First-principles data

Ga2AlN2Sb (space group P3m1) by r²SCAN => formation energy -0.50 eV per atom
Ta4Ru3 (space group P6/mmm) by AM05 => density of states within about 0.2 eV of the Fermi level 1.462 states/eV per atom
WVPd4 (space group P4/mmm) by PET-OMat-S (machine-learned potential) => volume 15.0 Å³ per atom
MnCd2 (space group P4/mmm), on the lattice of MnAl2 by TM (remark: doubtful) => mean Fermi velocity 3.848 10⁵ m/s
SrVF6 (space group Fm-3m) by PET-OMat-S (machine-learned potential) (remark: without LO-TO splitting) => highest zone-center phonon 611 cm⁻¹
CsCl-type PbTe, at 4.5 GPa by BEEF-vdW => density of states within about 0.2 eV of the Fermi level 0.620 states/eV per atom, mean Fermi velocity 6.361 10⁵ m/s
trigonal Se (space group P3121), +0.75% shear strain between [0001] and [1-100] by rev-vdW-DF2 (remark: doubtful: it relaxed to a cell whose proportions differ from the given one's by over 8%) => energy relative to the unstrained cell 0.149 meV/atom, shear stress 0.258 GPa
polar orthorhombic HfO2 (space group Pca2_1), -1.5% uniaxial strain along [001] by r²SCAN => electron effective mass 1.83 electron masses
Li2SiTe3 (space group Imm2), on the lattice of Li2GeTe3 by r²SCAN => computed band gap 0.40 eV
Mg2HgZnSe4 (space group R3m) by PBEsol => hole mass (harmonic mean over directions) 0.213 m_e, shear modulus (Hill average) 16.47 GPa, Young's modulus (Hill average) 44.66 GPa, elastic constant C11 77.56 GPa, elastic constant C12 38.80 GPa
CoSnF6 (space group I4/m), spins alternating (110) planes by r²SCAN (remark: doubtful: the cells may differ in a second way, such as a distortion that only some of them made, so their differences needn't come from the stated change) => volume 15.1 Å³ per atom; vs measured: CoSnF6 (R-3): volume 13.65 Å³/atom (diffraction)
CdCrF6 (space group R-3) by HSE06 => volume 14.7 Å³ per atom; vs measured: volume 13.42 Å³/atom (diffraction)
V2MoGe2 (space group P4/mbm) by PBEsol => formation energy -0.22 eV per atom
AgFeRh4Al2 (space group P4/mmm) by r2SCAN+SOC => density of states within about 0.2 eV of the Fermi level 0.405 states/eV per atom, largest spin moment on one atom 3.394 μB, largest orbital moment on one atom, in size 0.051 μB
Ti7Ni (space group Im-3m) by MEAM (force field) => shear modulus (Hill average) 21.40 GPa, Young's modulus (Hill average) 60.38 GPa, elastic constant C11 114.3 GPa, elastic constant C12 111.9 GPa, elastic constant C44 65.68 GPa, Poisson's ratio (Hill average) 0.411
C6H3F3 (space group C2/c) by PET-MAD-S 1.6+D3(BJ) (machine-learned potential) => volume 10.8 Å³ per atom; vs measured: volume 11.65 Å³/atom (233 K, diffraction)